NaPtInPb [F-43m, cubic] | PBEsol | volume 20.3 Å³/atom
HfZr2TiO8 [I-42m, tetragonal], -1.5% [100] uniaxial strain | SevenNet-l3i5+D3(BJ) (machine-learned potential) | volume 11.0 Å³/atom
PdMoTe4 [P-3m1, trigonal], P = 0.5 GPa | LDA | volume 24.3 Å³/atom
β-tin germanium | PET-MAD-S 1.6 (machine-learned potential) | volume 18.7 Å³/atom [measured: Ge (Fd-3m): volume = 22.64 Å³/atom (298 K, diffraction)]
Ti4Al2CN [P-3m1, trigonal], -3.6% (10-10) biaxial strain | PBEsol | volume 12.6 Å³/atom
AlGaSb2 [P-4m2] | PET-OMAD-S (machine-learned potential) | volume 28.8 Å³/atom
Al2PSb [P3m1, trigonal] | PBEsol | volume 24.5 Å³/atom
ScMn6Ge6 [P6/mmm, hexagonal], +2% [1-100] uniaxial strain | PET-OMat-S (machine-learned potential) | volume 14.4 Å³/atom [measured: unstrained ScMn6Ge6 (P6/mmm): volume = 14.33 Å³/atom (diffraction)]
HfZrPd2Al2 [P-62m] | PET-OMat-S (machine-learned potential) | volume 17.8 Å³/atom
Ba2ZrSnO6 [P4/mmm, tetragonal], P4/mmm-type order, 67% pairs of dissimilar atoms | PBEsol | volume 14.3 Å³/atom
α-Si3N4 [P31c], +0.5% biaxial strain in the (0001) plane | PET-OMat-S (machine-learned potential) | volume 10.7 Å³/atom [measured: unstrained Si3N4 (P31c): volume = 10.49 Å³/atom (diffraction)]
AgInCuSn [Pm, monoclinic] | PBEsol | volume 19.1 Å³/atom
TiOHCl [Pmm2, orthorhombic] | BLYP | volume 13.8 Å³/atom
SnGe [F-43m] | GFN1-xTB (tight binding) | volume 28.3 Å³/atom
In3GaTe4 [Cmmm] | PET-MAD-S 1.6 (machine-learned potential) | volume 29.1 Å³/atom
Sr2RuNbO6 [P4/mmm, tetragonal], +1% (001) biaxial strain | MACE-MPA-0 (machine-learned potential) | volume 13.5 Å³/atom